Computed values

When BeGeRh$_{2}$ in Fm-3m, No. 225 is calculated with r2SCAN, the B$_{0}$ is 230 GPa.
When P$_{13}$Se$_{11}$Zr$_{12}$ in Pmm2, No. 25 is calculated with r2SCAN+rVV10, the B$_{0}$ is 115 GPa.
When AgPdPt in Imm2, No. 44 is calculated with r2SCAN, the B$_{0}$ is 178 GPa.
When α-rhodium sesquioxide is calculated with r2SCAN, the B$_{0}$ is 251 GPa.
We ran r2SCAN+rVV10 on AlGe6VO16 in Pmmm and found that its B$_{0}$ is 252 GPa.
We ran r2SCAN on neodymium oxyselenide (Nd$_{2}$O$_{2}$Se) in I4/mmm, No. 139 and found that its B$_{0}$ is 82 GPa.
When NaNbO$_{2}$ in P6$_{3}$/mmc, No. 194 is calculated with r2SCAN, the B$_{0}$ is 163 GPa.
We ran r2SCAN on cubic perovskite cesium lead trifluoride and found that its B$_{0}$ is 46 GPa.
When K7NaSc8Cl16F16 in Fmm2 is calculated with r2SCAN, the B$_{0}$ is 23 GPa.
We ran r2SCAN on monoclinic gallium(III) oxide and found that its B$_{0}$ is 182 GPa. Experimentally, it has a bulk modulus of 185 GPa (β, single crystal).
We ran r2SCAN on FHfN in Pbcm, No. 57 and found that its B$_{0}$ is 148 GPa.
When Co$_{2}$Mg$_{3}$O$_{6}$ in C2/m, No. 12 is calculated with r2SCAN, the B$_{0}$ is 176 GPa.
We ran r2SCAN on F$_{7}$KSc$_{2}$ in Cmmm, No. 65 and found that its B$_{0}$ is 82 GPa.
When Ag$_{5}$CuPd$_{2}$ in I4mm, No. 107 is calculated with r2SCAN, the B$_{0}$ is 127 GPa.
We ran r2SCAN on Ca$_{2}$GaO$_{6}$Pa in P2$_{1}$/c, No. 14 and found that its B$_{0}$ is 153 GPa.
When kravtsovite (Ag$_{2}$PdS) is calculated with r2SCAN, the B$_{0}$ is 85 GPa.
When AcBaGaO$_{4}$ in I4mm, No. 107 is calculated with r2SCAN, the B$_{0}$ is 135 GPa.
We ran r2SCAN on AcBO$_{3}$ in P2$_{1}$/m, No. 11 and found that its B$_{0}$ is 101 GPa.
When rubidium auride (RbAu) in Fm-3m, No. 225 is calculated with r2SCAN, the B$_{0}$ is 12 GPa.
When tantalum oxynitride (TaON) in Pnma, No. 62 is calculated with r2SCAN, the B$_{0}$ is 316 GPa.
When cubic lead magnesium tungstate is calculated with r2SCAN, the B$_{0}$ is 147 GPa.
When wurtzite beryllium telluride is calculated with r2SCAN, the B$_{0}$ is 59 GPa. In the lab, BeTe (zinc blende (B3), F-43m) shows a bulk modulus of 66.8 GPa (powder, 300 K).
When B$_{2}$MoP$_{4}$ in R3m, No. 160 is calculated with r2SCAN, the B$_{0}$ is 162 GPa.
When BS$_{3}$Tb in Pna2$_{1}$, No. 33 is calculated with r2SCAN, the B$_{0}$ is 62 GPa.
When Ga$_{2}$In$_{2}$Ir$_{3}$ in P4/mmm, No. 123 is calculated with r2SCAN, the B$_{0}$ is 172 GPa.
When SmCoO3 in Pnma is calculated with r2SCAN, the B$_{0}$ is 209 GPa.